Simulation summary

- Ca2Ni2Zn (No. 71), (100) face, 4.1 Å thick film: HSE03 calculated band-gap energy 0.0 eV
- LiSbSe2 (No. 141): MS-B86bl calculated band-gap energy 0.0 eV
- half-Heusler LiMgAs: PBEsol calculated band-gap energy 1.3 eV
- Sc3Au2AlZn3 (No. 8): HSE06 calculated band-gap energy 0.0 eV
- Hf5NbFe4 (P4/mmm), (110) surface, 8.8 Å film: HSE06 calculated band-gap energy 0.0 eV
- CdHg4SSe4 (No. 44), (010) face, 8.6 Å thick film: r2SCAN calculated band-gap energy 0.9 eV
- beta-NaFeO2-type MgSnN2, (100) face, 5.9 Å thick film: HSE06 calculated band-gap energy 1.5 eV; vs lab value: bulk MgSnN2 (alloy, Fm-3m): band gap = 2.3 eV
- KBiO2 (No. 15), (100) face, 12.8 Å thick film: HSE06 calculated band-gap energy 3.0 eV
- ZrVGe (No. 139), (001) face, 7.2 Å thick film: r2SCAN+rVV10 calculated band-gap energy 0.0 eV
- MoVPt2Se8 (No. 3), two-dimensional (2D) nanosheet, layer number N = 1: HSE06 (remark: doubtful: the cells may differ in a second way, such as a distortion that only some of them made, so their differences needn't come from the stated change) calculated band-gap energy 0.4 eV
- Y2Zn6Ge3 (P-62m): HSE06 calculated band-gap energy 0.0 eV
- CsTlCu2Cl4 (No. 23), (010) face, 7.9 Å thick film: PBEsol calculated band-gap energy 3.1 eV